Calculated properties

Measurements on NaCl (Fm-3m) find a highest zone-centre phonon of 164 cm⁻¹ (film, far-infrared transmission). At the revPBE level, NaCl (remark: without LO-TO splitting) shows a highest Γ-point phonon frequency of 131 1/cm.
At the PBE+rVV10L level, gamma TiAl (remark: without LO-TO splitting) shows a highest Γ-point phonon frequency of 307 1/cm.
At the MACE-MPA-0 (machine-learned potential) level, NaLaTi2O6 in Amm2, #38 (remark: without LO-TO splitting) shows a highest Γ-point phonon frequency of 782 1/cm.
At the optB86b-vdW level, a freestanding sheet of TaSe2 (remark: without LO-TO splitting) shows a highest Γ-point phonon frequency of 264 1/cm.
Measurements on unstrained BaZrO3 (cubic perovskite, Pm-3m) find a highest zone-centre phonon of 516 cm⁻¹ (single crystal, infrared reflectivity with Kramers-Kronig analysis). At the DFT-PBE level, cubic perovskite BaZrO3 ((110) biaxial strain, ε = +2.4%) (remark: without LO-TO splitting) shows a highest Γ-point phonon frequency of 465 1/cm.
At the DFT (LDA) level, WMo3S8 in P-6m2 (-2.4% biaxial strain in the (0001) plane) (remark: without LO-TO splitting) shows a highest Γ-point phonon frequency of 484 1/cm.
At the SevenNet-0 (machine-learned potential) level, AgCu2Al in F-43m, #216 (remark: without LO-TO splitting) shows a highest Γ-point phonon frequency of 240 1/cm.
According to DFT-PBE, Ca3ZnO4 in P-6m2, #187 (remark: without LO-TO splitting) has a highest Γ-point phonon frequency of 576 1/cm.
According to DFT-PBE, Ge3Si5 in Cmm2, #35 (at 6 gigapascals) (remark: without LO-TO splitting) has a highest Γ-point phonon frequency of 511 1/cm.
According to RPBE, SrNi2As2 in I4/mmm, #139 (+3% biaxial strain in (001), no Poisson relaxation) (remark: without LO-TO splitting) has a highest Γ-point phonon frequency of 198 1/cm.
According to DFT (LDA), D022 NbAl3 in I4/mmm, #139 (remark: without LO-TO splitting) has a highest Γ-point phonon frequency of 370 1/cm.
When MoO2 (monoclinic, P21/c) is measured, the highest zone-centre phonon is 740 cm⁻¹ (film, Raman spectroscopy). At the DFT-PBEsol level, rutile MoO2 in P42/mnm (remark: without LO-TO splitting) shows a highest Γ-point phonon frequency of 618 1/cm.